Simulation summary

Formula & Symmetry & Theory & Average volume per atom [A^3/atom] & experiment \\
\hline
SnPbTe2 & P4/mmm & r²SCAN+rVV10 & 33.0 & - \\
AgCrTe$_2$ & No. 164 & PET-OMat-S (machine-learned potential) & 24.1 & - \\
NbCo$_2$Al & No. 123 & MACE-MPA-0 (machine-learned potential) & 13.0 & - \\
ZnTe & No. 181 & MACE-MPA-0 (machine-learned potential) & 26.6 & ZnTe (F-43m): volume = 28.08 Å³/atom (diffraction) \\
Ni$_2$In$_3$ & No. 164 & PBEsol & 17.2 & volume = 17.65 Å³/atom (diffraction) \\
Y$_2$Re$_2$AlSb & No. 38 & PBEsol & 20.5 & - \\
rock-salt HfC & - & LDA & 12.0 & - \\
CaHgP & No. 189 & PET-MAD-S 1.6 (machine-learned potential) & 22.5 & - \\
BiSbBr$_6$ & No. 5 & PBE+D3(BJ) & 34.7 & - \\
K$_3$Na & No. 225 & PBEsol & 60.4 & - \\
TiNiSi & No. 216 & MACE-MPA-0+D3(BJ) (machine-learned potential) & 13.9 & TiNiSi (Pnma): volume = 13.19 Å³/atom (diffraction) \\
Ti$_2$O$_3$ & No. 167 & r2SCAN & 10.3 & volume = 10.44 Å³/atom (diffraction) \\